Calculated properties

Crystal, Symmetry, System, Method, Remark, Result, lab value
rocksalt AlN, -, "indium dopant on an aluminum site, site fraction 1/16", PBE+D2, doubtful: it includes the strain energy of another functional's geometry, substitution energy 5.28 eV, -
β-MoSi₂, -, "tungsten dopant on a molybdenum site, site fraction 1/9", PBEsol, doubtful: it includes the strain energy of another functional's geometry, substitution energy 0.57 eV, -
Ba1 Ge1 O6 Sr1 Zr1, "F4̄3m, #216", "neutral antisite strontium on the barium sublattice, vs. pure elements, 40 atoms/cell", TPSS, doubtful: it includes the strain energy of another functional's geometry, defect formation enthalpy ΔHf -0.17 eV, -
S1 Zn1, -, "film with its surfaces parallel to the (101̄0) planes, ~10 Å thick, outermost S replaced by O", PBEsol, -, E_vac − E_VBM 5.67 eV, -
Ga5AlP3As3, P1, "Sn substituting for As (next to 4 Ga), 1 in 9", PBEsol, -, substitution energy 1.79 eV, -
Si4 Ta3 Ti1, "Fmmm, #69", -, PW91, doubtful: the cell and its end members may not have kept one structure, formation energy referenced to the Cmmm phases of TiSi and TaSi -7.116 meV per atom, -
ordered Mg₀.₂Cd₀.₈Se, "I4̄m2, #119", -, PBE+D3(BJ), -, directional harmonic mean hole mass ⟨1/mh*⟩⁻¹ 0.258 mₑ, -
Hf1 O4 Si1(110) surface, "I4₁/amd, #141", 11.6 Å thick film, PW91, -, theoretical band gap 4.62 eV, bulk Hf1 O4 Si1 (amorphous): band gap = 6.0 eV
N1 Nb1 Ta1, "P3m1, #156", -, r2SCAN+SOC, -, DOS within ~0.4 eV of EF 0.404 states/eV per atom, -
bcc Li, -, -, PET-MAD-S 1.6 (machine-learned potential), -, mean atomic volume 21.4 Å^3/atom, "volume = 21.05 Å³/atom (20 K, diffraction)"
ordered Hf₀.₅Zr₀.₅N, "P4/mmm, #123", "(001) biaxial strain, ε∥ = -0.8%", PBEsol, -, cell parameter a 3.173 angstrom; unit-cell edge length c 4.535 angstrom, -
Hf5N5O2, C2/m, "neutral N vacancy (site 3 of 3), 36-atom cell", PBE, -, DOS within ~0.4 eV of EF 0.123 states/eV per atom, -